Calculated properties

ordered Sc0.5Al0.5N (R-3m), +0.5% biaxial strain parallel to (10-10) / DFT (PBEsol) / unit-cell parameter c 14.75 Å / ρ_calc 4.229 g/cc / mean nearest-neighbour distance 2.106 Å / minimum distance from N to its nearest neighbors 2.078 Å / distance from N to its farthest first-shell neighbor 2.197 Å / (10-10) out-of-plane strain -0.256 %
molybdenum ditelluride (MoTe2), free-standing 2D crystal / DFT (PBE) / average in-plane Young's modulus of the sheet 78.64 N/m
Ge2Sb2S2Te3 (Cm), under 6 GPa pressure / DFT (PBEsol) / calculated VBM–CBM gap 0.00 eV
thallium tantalum selenide (Tl3TaSe4) (I-43m) / RPBE / average volume per atom 35.8 A^3/atom
24R-silicon carbide, -1.5% biaxial strain parallel to (0001) / PET-OMAD-S (machine-learned potential) / average volume per atom 10.1 A^3/atom [observed: unstrained SiC (24-layer polytype, R3m): volume = 10.37 Å³/atom (diffraction)]
Ni2VHf (P4/mmm) / DFT (r2SCAN) / DOS(EF) 1.231 states/eV per atom / ⟨vF⟩ 2.686 10⁵ m/s
Sn8Cu5Au3 (Pm), uniaxial [001] strain of +2% / PET-OMat-S (machine-learned potential) / average volume per atom 21.2 A^3/atom
GaInSSe (P-6m2), -3% uniaxial deformation along [0001], cell otherwise fixed / HSE06@PBE / calculated VBM–CBM gap 1.17 eV
nickel (Ni) / DFT (PBE) (remark: doubtful) / Poisson's ratio νH in the Hill approximation 0.290 / polycrystalline P-wave velocity 6.089 km s⁻¹ [observed: Poisson's ratio = 0.3 (annealed), longitudinal speed of sound = 5.6 km/s (isotropic)]
GaMo (P4/mmm), under 3 GPa pressure / DFT (PBE) / lattice constant a 2.715 Å / unit-cell parameter c 4.100 Å / ρ_calc 9.105 g/cc / mean nearest-neighbour distance 2.715 Å / mean bond length between the Mo site and its 12 nearest neighbours 2.777 Å
Al2PAs (P-4m2) / WC / calculated VBM–CBM gap 1.15 eV
Nb2Mo3 (I4/mmm) / PET-MAD-S 1.6 (machine-learned potential) / wavenumber of the lowest-lying optical phonon at the Brillouin zone centre (negative if imaginary) 101.4 cm⁻¹
BaCsClBr2 (P4/mmm) / hybrid DFT (HSE06) / calculated lowest direct bandgap 5.422 eV
SnHfZn2O6 (R3), +0.8% biaxial strain parallel to (11-20) / DFT (PBEsol) / calculated lowest direct bandgap 2.560 eV
SnTiPbBaO6 (P42/mmc), uniaxial [001] strain of -2.4% / CHGNet 0.3.0 (machine-learned potential) / average volume per atom 13.5 A^3/atom
MgHg4SeTe4 (I-4), uniaxial [110] strain of -0.75% / MACE-MPA-0 (machine-learned potential) / strain energy 0.186 meV per atom / uniaxial stress (tension positive) -0.224 GPa
hcp palladium (P63/mmc) / DFT (PBE) / wavenumber of the lowest-lying optical phonon at the Brillouin zone centre (negative if imaginary) 67.05 cm⁻¹
SnHfTe4 (Imma) / AM05 (remark: doubtful: it includes the strain energy of another functional's geometry) / formation energy -0.41 eV/atom
HgScPd2 (Fm-3m) / DFT-LDA / average volume per atom 16.5 A^3/atom
VCaS3 (P4mm), moments aligned ferromagnetically / DFT (PBEsol) / total magnetic moment per atom 0.20 μB/atom
AlScBi2O6 (P-6m2) / DFT (PBEsol) / formation energy -2.15 eV/atom
β-Pd3Mg / SCAN / formation energy -0.50 eV/atom
zinc-blende InP (F-43m), +2% biaxial strain in the (001) plane, other dimensions held / DFT-LDA / calculated lowest direct bandgap 0.233 eV [observed: unstrained InP (zincblende, F-43m): band gap = 1.42 eV (0 K)]
HfGeSi (Fdd2), at 1.5 GPa / DFT-LDA / density of states N(E) averaged over approximately EF ± 0.2 eV 0.317 states/eV per atom
ordered Hf0.5Zr0.5O2 (Pc), under 2.5 GPa pressure / DFT (PBEsol) / electron effective mass m* 1.29 m0
AgK5Se3 (P-62m), +0.75% biaxial strain parallel to (0001) / DFT (PBEsol) (remark: without LO-TO splitting) / ω_max(Γ) 169 cm⁻¹
hexagonal cadmium telluride / PET-OMAD-S (machine-learned potential) / modulus of rigidity (Hill average) 13.05 GPa / modulus of elasticity (Hill average) 35.34 GPa / elastic stiffness constant C11 57.93 GPa / elastic stiffness constant C12 33.95 GPa / elastic stiffness constant C13 27.89 GPa / elastic stiffness constant C33 68.59 GPa [observed: CdTe (F-43m): shear modulus = 14.2 GPa, Young's modulus = 37.3 GPa]
GeSnO3 (Amm2) / DFT (PBE) / lattice constant a 4.015 Å / cell parameter along the b axis 5.831 Å / unit-cell parameter c 5.936 Å / ρ_calc 5.720 g/cc / mean nearest-neighbour distance 1.985 Å
Pt3PdGe2Si2 (Pm) / DFT (r2SCAN) / density of states N(E) averaged over approximately EF ± 0.2 eV 0.240 states/eV per atom
Ni3LiO2F6 (P21/c) / DFT (r2SCAN) / largest local spin magnetic moment μ_spin 1.870 μB
ZrGe2SiO8 (Cmm2) / PET-OMat-S (machine-learned potential) / wavenumber of the lowest-lying optical phonon at the Brillouin zone centre (negative if imaginary) 55.43 cm⁻¹
Te2P2O9 (Cc), +0.5% uniaxial strain along [100] / DFT (PBE) / orientationally averaged effective hole mass (harmonic average) 2.441 m0